{"compound": "LiLa2RuO6", "space_group": "P21/c", "system": "+2% uniaxial strain along [100]", "method": "PET-OMat-S+D3(BJ) (machine-learned potential)", "volume [Å³ per atom]": 12.3, "experimental value": "unstrained LiLa2RuO6 (P21/c): volume 12.20 Å³/atom (diffraction)"}
{"compound": "monoclinic C₃₀H₁₈", "space_group": "P2₁/c, no. 14", "system": "under 4 GPa", "method": "SCC-DFTB+LJ (tight binding)", "remark": "doubtful", "mean electron effective mass [electron masses]": 3.82}
{"compound": "TiMoSe2Te2", "space_group": "P3m1", "system": "+1.6% biaxial strain in the (0001) plane", "method": "r2SCAN+rVV10", "remark": "doubtful: the average over energy may be far from the value at the Fermi level itself, and can even change the other way", "density of states within about 0.2 eV of the Fermi level [states/eV per atom]": 0.276}
{"compound": "trigonal InScSi₂", "space_group": "P3̄m1, no. 164", "method": "PBEsol", "density of states within about 0.2 eV of the Fermi level [states/eV per atom]": 0.353}